DFT results

| crystal | space group | system | theory | result | measured |
|---|---|---|---|---|---|
| TaCuAl | #38 | - | the learned potential PET-MAD (at r²SCAN's structures) | energy of formation ΔEf from a machine-learned interatomic potential -0.296 eV atom⁻¹; machine-learned force field energy relative to decomposition products of other compositions -4 meV atom⁻¹; MLIP pressure at the DFT cell -0.4 GPa | - |
| FeIr3 | #221 | - | r²SCAN+DMFT at 600 K with a fixed double counting | magnetic-ion character at the poorer band edge in DMFT, set to 0 if gapless or if a wide band determines the gap 0.00 % | - |
| NaAsS2 | #14 | - | r²SCAN+rVV10 | calculated band gap 1.53 eV | band gap 2.23 eV |
| Cs3OCl | #221 | - | AFQMC on the volume (with the RPA's size correction) | AFQMC bulk modulus 19.2 GPa; V_AFQMC 36.74 Å³/atom; auxiliary-field quantum Monte Carlo correction to the volume -2.5 % | Cs3OCl (Pnma): volume 34.30 Å³/atom (diffraction) |
| Cu2CoGeSe4 | #121 | - | r2SCAN | mean atomic volume 21.3 Å³/atom | - |
| SrIBr2 | #12 | - | HSE06 | calculated minimum direct band gap 2.73 eV | - |
| YNi4As2 | P42/mnm | (221) surface, no spin | r2SCAN | E_surf 1.43 J m⁻² | - |
| CrTi2O5 | #15 | - | r2SCAN | ρ 4.56 g cm⁻³; ΔE vs. competing phases 9 meV atom⁻¹; crystal binding energy relative to isolated atoms 6.37 eV atom⁻¹ | - |
| La2Mn2O3Se2 | #139 | - | r2SCAN | shear modulus 45 GPa; modulus of elasticity 114 GPa | - |
| HgInAsSe | P-4m2 | - | r²SCAN+rVV10 | bulk modulus B0 54 GPa | - |
| Cu11V6O26 | P-1 | - | r²SCAN+U | mean atomic volume 11.4 Å³/atom | volume 11.49 Å³/atom (diffraction) |
| Ti5Mn4In | #123 | double counting: fixed, kelvin: 600 | r²SCAN+DMFT at 600 K with a fixed double counting, paramagnetic | paramagnetic DMFT band gap 0.0 eV; DFT+DMFT mass enhancement factor 1.40 | - |
| BaIn6 | #65 | - | r2SCAN | calculated band gap 0.00 eV | - |
| ilmenite CoTiO3 | - | double counting: following, bands: pbesol, kelvin: 600 | PBEsol+DMFT at 600 K | magnetic-ion character at the poorer band edge in DMFT, set to 0 if gapless or if a wide band determines the gap 6 % | - |
| ThNi5P2 | #71 | - | PBEsol | ρ 9.31 g cm⁻³; ΔE vs. competing phases 9 meV atom⁻¹; electronic DOS g(EF) 0.81 per eV per atom | - |
| chalcopyrite CuInS2 | - | - | r2SCAN | ρ 4.75 g cm⁻³; ΔE vs. competing phases -42 meV atom⁻¹; crystal binding energy relative to isolated atoms 3.69 eV atom⁻¹ | density 4.75 g/cm³ (chalcopyrite) |